Simulation summary

| crystal | symmetry | case | method | result | experiment |
|---|---|---|---|---|---|
| Al3As2Sb | P3m1 | at 2 GPa | PBEsol | theoretical Eg^dir 0.384 eV | - |
| AlNbO4 | No. 109 | - | revPBE0 | theoretical Eg^dir 4.477 eV | - |
| Na2MgZrS4 | No. 10 | - | HSE06 | theoretical Eg^dir 1.996 eV | - |
| stannite Cu2ZnGeSe4 | No. 121 | -3.6% uniaxial strain along [100], other dimensions held | PBEsol0 | theoretical Eg^dir 1.636 eV; elastic strain energy 8.781 meV/atom; uniaxial tensile stress (negative in compression) -3.739 GPa | unstrained Cu2ZnGeSe4 (I-4): band gap = 1.38 eV (powder, diffuse reflectance) |
| Sr4As2ClBr | No. 10 | -1% biaxial strain in the (100) plane | HISS | theoretical Eg^dir 2.221 eV | - |
| LiTiPdGa | No. 216 | - | PBE0 | theoretical Eg^dir 2.281 eV | - |
| CaGa2S2Te2 | No. 5 | - | r2SCAN | theoretical Eg^dir 2.883 eV | - |
| BeZn2Se3 | No. 44 | on the lattice of BeZn2S3 | HSE06 | theoretical Eg^dir 3.497 eV | - |
| Mg3ZnO4 | No. 166 | -1% uniaxial strain along [0001] | HSE06 | theoretical Eg^dir 5.304 eV | - |
| Sn2GeS2Se4 | P3m1 | - | HSE06+D3(BJ) | theoretical Eg^dir 1.126 eV; hole effective mass (harmonic mean over directions) 0.577 m0 | - |
| RbCd3ZnPAs2 | No. 25 | on the lattice of RbMg3ZnPAs2 | r²SCANh | theoretical Eg^dir 1.033 eV | - |
| AcBr2I | Cmcm | +3% uniaxial strain along [010] | HSE06 | theoretical Eg^dir 3.928 eV | - |
| IrSF | P3m1 | at 4 GPa | DD-PBE0 | theoretical Eg^dir 2.833 eV | - |
| K2HfCl2I4 | No. 12 | +1.2% uniaxial strain along [001] | RS-DDH | theoretical Eg^dir 4.064 eV | - |
| HgMg3S2Se2 | Pmm2 | - | GW (G0W0@r²SCAN) | theoretical Eg^dir 2.682 eV | - |
| Cs3Rb2AgSb2 | No. 166 | - | r2SCAN | theoretical Eg^dir 1.693 eV | - |
| CsAgSnCl6 | No. 149 | - | PBEsol | theoretical Eg^dir 1.730 eV | - |
| Pb2Cd3STe4 | R3m | - | HSE06 | theoretical Eg^dir 1.913 eV | - |
| YLuV2Se8 | No. 82 | - | HSE12 | theoretical Eg^dir 1.159 eV | - |
| MgHgS2 | No. 166 | - | PBEsol+D3(BJ) | theoretical Eg^dir 1.888 eV | - |
| B4 ZnO | - | -1% biaxial strain in the (10-10) plane | r2SCAN | theoretical Eg^dir 1.238 eV | unstrained ZnO (wurtzite, P63mc): band gap = 3.37 eV (bulk) |
| HfRhAs | No. 216 | on the lattice of TiRhAs | HSE06 | theoretical Eg^dir 1.842 eV | - |
| SrSbNO2 | Ima2 | - | PBEsol | theoretical Eg^dir 0.741 eV | - |
| MgZnSSe | No. 25 | - | HSE06 | theoretical Eg^dir 3.181 eV | - |
| MgCaS2 | No. 166 | - | r2SCAN | theoretical Eg^dir 4.192 eV | - |
| Sr4SeTe3 | No. 65 | on the lattice of Ca4SeTe3 | HSE06 | theoretical Eg^dir 2.051 eV | - |
| SbAlSe3 | R3m | - | DD-RSH-CAM | theoretical Eg^dir 1.140 eV | - |
| RbLiZnS2 | No. 15 | +4.5% biaxial strain in the (100) plane, other dimensions held | HISS | theoretical Eg^dir 3.848 eV | - |
| MgCdZn2S4 | No. 111 | -1% biaxial strain in the (001) plane | r2SCAN | theoretical Eg^dir 2.589 eV | - |
| wolframite-type MgMoO4 | - | -3.6% biaxial strain in the (001) plane | r2SCAN | theoretical Eg^dir 3.000 eV | MgMoO4 (C2/m): optical gap = 4.97 eV (the energy at which the edge's Urbach tails converge, from 100 to 500 K, by optical absorption, on a single crystal) |
| BaPbWO6 | P312 | - | DD-RSH-CAM | theoretical Eg^dir 3.721 eV | - |
| ScPdAs | No. 216 | - | PBEsol | theoretical Eg^dir 0.655 eV | - |